Computed values

Calculations on lutetium indium aluminum phosphide (LuIn23Al8P32) (space group P-42m) with r²SCANh yield a volume per atom of 24.3 Å3/atom.
Calculations on RaSiO3 (space group P2_12_12_1) with r2SCAN yield a volume per atom of 17.1 Å3/atom.
Calculations on HfVMo (space group Imma) with r2SCAN yield a volume per atom of 17.0 Å3/atom.
With r²SCAN+rVV10, we obtain for Ag3NSeO3 (space group R3c) a volume per atom of 14.5 Å3/atom.
With r2SCAN, we obtain for intermetallic Hf3Zn5 (space group Cmcm) a volume per atom of 16.8 Å3/atom.
Calculations on barium magnesium tin oxide (Ba7MgSn12O32) (space group Cm) (spin polarisation off) with r²SCANh yield a volume per atom of 16.1 Å3/atom.
When CaNi4B (P6/mmm) is measured, the volume is 12.68 Å³/atom (diffraction). Calculations on calcium nickel boride (CaNi4B) (space group P6/mmm) with PBEsol yield a volume per atom of 12.0 Å3/atom.
Calculations on Sc2SiS (space group R-3m) with r2SCAN yield a volume per atom of 19.2 Å3/atom.
Calculations on YAu3(NO2)4(NO3)16 (space group P-1) with HSE06+D3 yield a volume per atom of 13.3 Å3/atom.
Calculations on Hf5CON3 (space group R3m) (no spin) with r2SCAN yield a volume per atom of 11.8 Å3/atom.
Calculations on BaGa2SiS6 (space group P1) with HSE06 yield a volume per atom of 23.5 Å3/atom.
Calculations on Pb15RhTe24 (space group P1) with r²SCAN+rVV10 yield a volume per atom of 33.3 Å3/atom.
Calculations on iridium beryllium tin arsenide (IrBe15Sn16As32) (space group P1) with r2SCAN yield a volume per atom of 22.4 Å3/atom.
Calculations on thorium niobium germanide (ThNbGe) (space group I4/mmm) with r2SCAN yield a volume per atom of 22.7 Å3/atom.
Calculations on Mo16Ni31Ru (space group Fmm2) with r2SCAN yield a volume per atom of 12.1 Å3/atom.
Calculations on Hf2Fe3Si (space group P63/mmc) with r2SCAN yield a volume per atom of 14.2 Å3/atom.